compound, symmetry, system, theory, remark, result, observed
willemite-II Si3N4, I-43d, -, PET-OMAD-S (machine-learned potential), -, G_VRH 141.3 GPa; Hill Young's modulus EH 356.8 GPa; total energy with respect to the P63/m structure 80.62 meV per atom, "Si3N4 (β (hexagonal), P63/m): Young's modulus = 290 GPa; Si3N4 (β, P63/m): shear modulus = 123 GPa"
As1 I3, No. 148, +2% uniaxial strain along [1-100], rev-vdW-DF2, doubtful, directionally averaged hole effective mass (harmonic mean) 0.932 m_e, -
Cu1 O1, No. 186, -, DFT-PBE, -, electronic DOS in a window of about ±0.2 eV centered on the Fermi energy 1.204 states/eV per atom; average band velocity magnitude at EF 2.171 10⁵ m/s; G_VRH 19.81 GPa; Hill Young's modulus EH 56.52 GPa; elastic stiffness coefficient c11 141.9 GPa; elastic stiffness coefficient c12 109.3 GPa, "Cu1 O1 (C2/c): shear modulus = 47 GPa (polycrystal, measured elastic data extrapolated to full density), Young's modulus = 125 GPa (polycrystal, measured elastic data extrapolated to full density)"
Mo1 S3 Se1 W1, -, "atomically thin sheet, +1.6% uniaxial strain in its plane, at right angles to a shortest lattice vector, other dimensions held", GLLB-SC, -, directionally averaged hole effective mass (harmonic mean) 2.103 m_e, -
ordered Hf0.5Zr0.5S2, -, "atomically thin sheet, +3% biaxial strain in its plane", DFT-PBE, -, calculated VBM–CBM gap 1.5 eV, -
HfSnO4, Cmmm, -, PET-MAD-S 1.6+D3(BJ) (machine-learned potential), -, lowest zone-centre optic mode frequency (negative when imaginary) 114.5 cm-1, -
O5 Pb1 Sb1 V1, No. 2, -, PBE+U, -, largest atomic spin magnetic moment 0.000 Bohr magnetons, -
Al1 Ga1 In2 S6, No. 187, -, DFT-PBE, -, calculated VBM–CBM gap 0.3 eV, -
Na1 O4 V1 Zn1, No. 63, -, PET-OMat-S (machine-learned potential), -, lowest zone-centre optic mode frequency (negative when imaginary) -33.61 cm-1, -
WMoN2, Imm2, +1.2% biaxial strain in the (001) plane, DFT-PBE, -, first-shell W bond distance (max.) 2.223 Å; perpendicular strain ε⊥ along the (001) normal -0.769 %, -
Cl3 Pb1 Rb1, No. 221, at 2 GPa, DFT-PBE, without LO-TO splitting, top zone-centre optical mode 176 cm-1, -
Cu1 In2, No. 38, at 1.5 GPa, DFT-PBEsol, -, volume per atom 21 Å^3/atom, -